DFT results

In the lab, HfCl4 (P2/c) shows a volume of 27.35 Å³/atom (diffraction). At the PBE+D3(BJ) level, hafnium tetrachloride (P2/c, #13) shows a volume of 27.0 Å³/atom.
According to SevenNet-l3i5 (machine-learned potential), 2H-Si0.5Ge0.5 has a volume of 21.9 Å³/atom.
According to PBE, SnSi2Ge3 (P3m1, #156) (at a pressure of 3 GPa) has a volume of 23.5 Å³/atom.
As measured, CuCr2Se4 (Fd-3m) has a volume of 19.72 Å³/atom (293 K, diffraction). At the SevenNet-l3i5 (machine-learned potential) level, spinel CuCr2Se4 shows a volume of 20.1 Å³/atom.
At the PET-OMat-S (machine-learned potential) level, Co2PtNiGe8 (C2/m) (+1.6% biaxial strain in the (001) plane) shows a volume of 16.2 Å³/atom.
Experimentally, LiAsO3 (R-3) has a volume of 9.48 Å³/atom (diffraction). According to SevenNet-0 (machine-learned potential), lithium metaarsenate (R-3c, #167) has a volume of 11.7 Å³/atom.
At the PBE+D3(BJ) level, TaPF (P3m1) shows a volume of 16.5 Å³/atom.
At the TPSS level, W2MoS9 (Cmmm) shows a volume of 28.0 Å³/atom.
According to PBE+D3(BJ), Bi4O4Cl3Br (Amm2) (-3% biaxial strain in the (001) plane) has a volume of 19.0 Å³/atom.
As measured, unstrained Re (P63/mmc) has a volume of 14.71 Å³/atom (diffraction). At the LDA level, hcp rhenium (-0.75% biaxial strain parallel to (0001)) shows a volume of 14.1 Å³/atom.
According to PBE, GaIn5N6 (P3m1) (+3% biaxial strain in the (11-20) plane) has a volume of 16.0 Å³/atom.
At the PET-MAD-S 1.6 (machine-learned potential) level, Sr2ZrTiO6 (P4/mmm, #123) (at a pressure of 6 GPa) shows a volume of 12.7 Å³/atom.